{"formula": "Cl7 Nb3 Se5", "sg": "P2_1/m", "xc": "HSE06+D3", "ΔH_f [eV atom⁻¹]": -1.1}
{"formula": "gold(I) iodide (AuI)", "sg": "P4_2/ncm", "xc": "MS2", "calculated direct band gap [eV]": 1.82}
{"formula": "Hg3 S4 Tl2", "sg": "C2/c", "xc": "vdW-DF2", "remark": "it relaxed far from the starting structure", "ΔH_f [eV atom⁻¹]": -0.2}
{"formula": "C14 zirconium dialuminide", "sg": "P6_3/mmc", "xc": "DFT (PBE)", "volume per atom [Å3/atom]": 18}
{"formula": "Gd1 S3 Sc1", "sg": "Pnma", "xc": "BEEF-vdW", "local spin moment on Gd [μB]": 6.89}
{"formula": "rock-salt chromium nitride", "sg": "Fm-3m", "case": "single point on the r2SCAN geometry", "xc": "HISS", "calculated band gap [eV]": 2.2}
{"formula": "AgNbO3", "sg": "Pbcm", "case": "on the r2SCAN structure", "experimental value": "optical gap = 2.8 eV (roughly, at an unstated temperature, by optical absorption, on a polycrystal)", "xc": "G0W0 from r2SCAN", "calculated direct band gap [eV]": 3.42}
{"formula": "tetragonal bismuth oxyiodide", "sg": "P4/nmm", "experimental value": "volume = 24.34 Å³/atom (295 K, diffraction)", "xc": "PBE0", "volume per atom [Å3/atom]": 27}
{"formula": "rutile nickel fluoride", "experimental value": "formation enthalpy = -651.5 kJ/mol (298 K)", "xc": "r2SCAN+D3", "ΔH_f [eV atom⁻¹]": -2.2}
{"formula": "B20 CoSi", "sg": "P213", "xc": "DFT (PBEsol)", "volume per atom [Å3/atom]": 11}
{"formula": "rock-salt niobium carbide", "experimental value": "zone-centre TO phonon = 17 THz (zone-centre optical mode, TO and LO not distinguished)", "xc": "r2SCAN+rVV10", "remark": "without LO-TO splitting", "highest optical phonon frequency at Γ [cm^-1]": 519}
{"formula": "monoclinic lanthanum vanadate", "xc": "r2SCAN+D4", "ΔH_f [eV atom⁻¹]": -3.3}
{"formula": "orthorhombic samarium chromite", "xc": "PBE+D3", "remark": "4f moments left out", "local spin moment on Cr [μB]": 2.23}
{"formula": "Ga1 K1 Se4 Sn1", "sg": "I222", "experimental value": "Ga1 K1 Se4 Sn1 (γ, cubic, Pa-3): band gap = 2.1 eV", "xc": "optB86b-vdW", "calculated band gap [eV]": 1.4}
{"formula": "Ta3N5", "sg": "Cmcm", "experimental value": "volume = 12.73 Å³/atom (diffraction)", "xc": "B3LYP", "volume per atom [Å3/atom]": 13}
{"formula": "Ba2 Cu3 Na1 S5", "sg": "C2/m", "xc": "rev-vdW-DF2", "lattice parameter a [angstrom]": 16.454, "unit-cell parameter b [angstrom]": 5.526, "c-axis length [angstrom]": 10.320, "lattice parameter β [degrees]": 98.48}
{"formula": "indium nitride (InN)", "experimental value": "InN (P63mc): C33 = 265 GPa (film, grazing-incidence inelastic x-ray scattering), C44 = 55 GPa (film, grazing-incidence inelastic x-ray scattering), C66 = 58 GPa (film, grazing-incidence inelastic x-ray scattering)", "xc": "r2SCANh", "elastic constant C33 [GPa]": 236, "elastic constant C44 [GPa]": 53.7, "elastic constant C66 [GPa]": 59.7}
{"formula": "GaV4S8", "sg": "F-43m", "experimental value": "a = 9.665 Å (295 K, synchrotron powder X-ray diffraction)", "xc": "r2SCAN+D3", "lattice parameter a [angstrom]": 9.634}
{"formula": "B1 silver bromide", "experimental value": "AgBr (phase not stated): smallest direct gap = 4.44 eV (4.2 K, exciton peak plus binding energy, optical absorption)", "xc": "hybrid DFT (HSE06)", "calculated direct band gap [eV]": 3.68}
{"formula": "C15 GdFe2", "sg": "Fd-3m", "experimental value": "saturation moment per atom = 1.18 μB (C15 Laves phase)", "xc": "DFT (PBEsol)", "magnetic moment [μ_B/atom]": 1.4}
{"formula": "Lu", "sg": "P63/mmc", "experimental value": "bulk modulus = 50 GPa", "xc": "rev-vdW-DF2", "bulk modulus B_0 [GPa]": 50}
{"formula": "CoFe2O4", "sg": "Imma", "experimental value": "CoFe2O4 (Fd-3m): Poisson's ratio = 0.307 (polycrystal, 95% dense, ultrasonic longitudinal and transverse speeds)", "xc": "rev-vdW-DF2", "shear modulus of a randomly oriented polycrystal [GPa]": 58.2, "isotropic Young's modulus [GPa]": 157, "polycrystalline Poisson's ratio ν": 0.352}
{"formula": "cubic Laves phase NbCr2", "xc": "vdW-DF2", "local spin moment on Nb [μB]": 0.00, "local spin moment on Cr [μB]": 0.00}
{"formula": "brucite magnesium hydroxide", "sg": "P-3m1", "xc": "HSE06+D3", "remark": "the highest of several in any direction", "ν_LO(Γ) [cm^-1]": 3924}
{"formula": "hcp gadolinium", "sg": "P6_3/mmc", "experimental value": "bulk modulus = 38.3 GPa (298 K, isothermal)", "xc": "r2SCAN0", "bulk modulus B_0 [GPa]": 39}
{"formula": "L21 Rh2MnGe", "case": "single point on the r2SCAN geometry", "xc": "RPA", "remark": "from α-Mn", "ΔH_f [eV atom⁻¹]": -0.6}
{"formula": "manganese phosphorus trisulfide (MnPS3)", "sg": "C2/m", "xc": "RPBE", "remark": "it relaxed far from the starting structure", "ΔH_f [eV atom⁻¹]": -0.4}
{"formula": "rhodochrosite (manganese carbonate)", "experimental value": "bulk modulus = 107 GPa", "xc": "PBEsol, Reuss's bound at 300 K, on the crystal relaxed again in that", "bulk modulus B_0 [GPa]": 97}
{"formula": "greenockite (cadmium sulfide)", "case": "geometry from r2SCAN plus rVV10 nonlocal correlation", "experimental value": "band gap = 2.4 eV (bulk)", "xc": "an optimally tuned hybrid with spin-orbit coupling", "calculated direct band gap [eV]": 2.73}
{"formula": "Bi2 Ga4 O9", "sg": "Pbam", "xc": "rev-vdW-DF2", "ΔH_f [eV atom⁻¹]": -1.8}
{"formula": "B1 Li1 O3 Sr1", "sg": "P2_1/c", "experimental value": "volume = 11.64 Å³/atom (diffraction)", "xc": "HSEsol", "volume per atom [Å3/atom]": 11}
{"formula": "cubic Laves phase LuFe2", "xc": "DFT (PBEsol)", "ΔH_f [eV atom⁻¹]": -0.2}